NiSO4·H2O (space group C2/c)
functional: rev-vdW-DF2
formation enthalpy: -1.17 eV per atom

rutile-type cobalt fluoride
functional: r²SCAN0
remark: in its own antiferromagnetic order
net spin moment: 0.00 μB per atom

ytterbium(II) chloride (YbCl$_2$) (space group Pbca)
functional: revPBE
formation enthalpy: -2.17 eV per atom
measured: formation enthalpy = -800 kJ/mol (298 K)

fcc calcium
functional: rev-vdW-DF2
cell length a: 5.456 angstrom
measured: a = 5.57 Å (α, fcc, electrolytic)

Bi$_4$GeTe$_7$ (space group P$\bar{3}$m1), cell and ions relaxed in r2SCAN+rVV10
functional: G0W0@r²SCAN
calculated E$_g$: 0.99 eV
measured: band gap = 0.21 eV (electrical resistivity)

sodium iodide (NaI) (space group Fm$\bar{3}$m)
functional: r²SCANh
remark: without LO-TO splitting
ω$_{max}$(Γ): 115 1/cm
measured: NaI (Fm-3m): highest zone-centre phonon = 115 cm⁻¹ (film, far-infrared transmission)

phenacite-type dilithium molybdate
functional: HSE06+D3
ion-clamped dielectric constant: 2.73

Tl$_2$CeP$_2$S$_7$ (space group P2$_1$/c)
functional: AM05
remark: it relaxed far from the starting structure
average volume per atom: 26.8 Å^3/atom
measured: volume = 25.06 Å³/atom (175 K, diffraction)

CaAl2Si2O7(OH)2·H2O (space group Cmcm)
functional: HSE06
cell length a: 5.835 angstrom
lattice constant b: 8.840 angstrom
lattice constant c: 13.126 angstrom
measured: a = 5.847, b = 8.79, c = 13.128 Å (295 K, diffraction, on the paper's own axes)

dipotassium tungstate (K$_2$WO$_4$) (space group C2/m)
functional: vdW-DF3-opt2
formation enthalpy: -2.35 eV per atom
measured: formation enthalpy = -1582 kJ/mol (298.15 K, assessed thermochemical value)

C15 ZrCo$_2$ (space group Fd$\bar{3}$m)
functional: optB86b-vdW
cell length a: 6.845 angstrom
measured: a = 6.935 Å (MgCu2 type)

gadolinium gallium garnet (Gd$_3$Ga$_5$O$_{12}$) (space group Ia$\bar{3}$d)
functional: PBEsol
average volume per atom: 11.8 Å^3/atom
measured: volume = 11.87 Å³/atom (diffraction)

beta-NaFeO2-type lithium gallium sulfide
functional: HSE06
formation enthalpy: -1.16 eV per atom

In2BP3O12 (space group P63/m)
functional: optB86b-vdW
formation enthalpy: -2.20 eV per atom

wurtzite indium(III) nitride (space group P6$_3$mc)
functional: HSEsol
isotropic shear modulus: 62.3 GPa
E (polycrystalline average): 165 GPa
Poisson's ratio of a randomly oriented polycrystal: 0.321
C$_{11}$: 245 GPa
C$_{12}$: 121 GPa
C$_{13}$: 100 GPa
measured: C12 = 104 GPa (wurtzite, 300 K); InN (P63mc): C11 = 225 GPa (film, grazing-incidence inelastic x-ray scattering), C13 = 108 GPa (film, grazing-incidence inelastic x-ray scattering)

monoclinic cadmium metasilicate
functional: HSEsol
cell length a: 6.926 angstrom
lattice constant b: 7.229 angstrom
lattice constant c: 14.973 angstrom
unit cell parameter beta: 94.95 degrees
measured: a = 6.946, b = 7.256, c = 15.07 Å (on the paper's own axes)

europium hexaboride (EuB$_6$) (space group Pm$\bar{3}$m)
functional: r²SCANh
net spin moment: 1.00 μB per atom
measured: net moment = 1 μB/atom

green phase BaYb$_2$CuO$_5$
functional: PBE
μ$_{spin}$(Yb): 0.70 μB
μ$_{spin}$(Cu): 0.29 μB

LaSbS$_2$Br$_2$ (space group P2$_1$/c)
functional: HSE06, corrected for spin-orbit coupling
formation enthalpy: -1.47 eV per atom

Ba$_3$ThSe$_7$ (space group Imm2), cell and ions relaxed in r2SCAN+rVV10
functional: r²SCAN0
calculated E$_g$: 2.62 eV

manganese iodide (MnI$_2$) (space group P$\bar{3}$m1), at the r2SCAN+U+rVV10 geometry
functional: G0W0@r²SCAN+U
calculated smallest direct band-gap energy E$_g$,dir: 4.58 eV
measured: MnI2 (P-3m1): band gap = 4.4 eV (film, 1 layer, scanning tunnelling microscopy and spectroscopy)

orthorhombic barium hydride
functional: PBEsol
cell length a: 6.653 angstrom
lattice constant b: 4.107 angstrom
lattice constant c: 7.712 angstrom
measured: a = 6.81, b = 4.168, c = 7.87 Å (powder X-ray diffraction, on the paper's own axes)

CsAg5Te3 (space group P42/mnm)
functional: r²SCAN0
calculated E$_g$: 1.55 eV

Ta$_4$AlC$_3$ (space group P6$_3$/mmc)
functional: revPBE
C$_{33}$: 406 GPa
C$_{44}$: 135 GPa
C$_{66}$: 159 GPa